Q: What does r²SCAN give for Co<sub>3</sub>Pd<sub>2</sub> [R-3m, rhombohedral] (non-spin-polarized)?
A: The volume is 12.1 Å³/atom.

Q: What does DFT-LDA give for PdSiS<sub>4</sub> [P2/m, monoclinic]?
A: The volume is 17.1 Å³/atom.

Task: estimate the GGA-PBEsol result for Co2Pt5Pd3Si5 [R3m].
Answer: volume 15.2 Å³/atom

Task: estimate the vdW-DF2 result for ZrCoGe<sub>2</sub> [P4/nmm, tetragonal].
Answer: volume 17.6 Å³/atom

Task: estimate the HSE result for BaSrSbI [R3m, rhombohedral].
Answer: volume 43.4 Å³/atom

Task: estimate the CHGNet 0.3.0 (machine-learned potential) result for pyrochlore-type lanthanum zirconate ((001) biaxial strain, ε = +1%).
Answer: volume 14.9 Å³/atom
In the lab, unstrained La2Zr2O7 (Fd-3m) shows a volume of 14.26 Å³/atom (diffraction).

Q: What does GGA-PBEsol give for Mg<sub>6</sub>SnAl [P4/mmm, tetragonal]?
A: The volume is 21.3 Å³/atom.

Task: estimate the PET-OMat-S (machine-learned potential) result for TlAgMnSnI<sub>6</sub> [R3, rhombohedral].
Answer: volume 38.8 Å³/atom

Task: estimate the PET-OMat-S+D3(BJ) (machine-learned potential) result for Hf4Pt4TlInSb2 [I-4].
Answer: volume 21.1 Å³/atom

Task: estimate the r²SCAN result for Rh<sub>2</sub>Pt<sub>3</sub> [R-3m, rhombohedral].
Answer: volume 14.7 Å³/atom

Q: What does PET-MAD-S 1.6 (machine-learned potential) give for Cu<sub>7</sub>Cd [Fm-3m, cubic] (pressurized to 20 GPa)?
A: The volume is 11.1 Å³/atom.

Q: What does rigid-ion Morse (force field) give for strontium metasilicate (SrSiO<sub>3</sub>) [Pm-3m, cubic] ((001) biaxial strain, ε = -1.5%)?
A: The volume is 10.4 Å³/atom.
In experiments on unstrained SrSiO3 (C2/c), the volume is 14.87 Å³/atom (293 K, diffraction).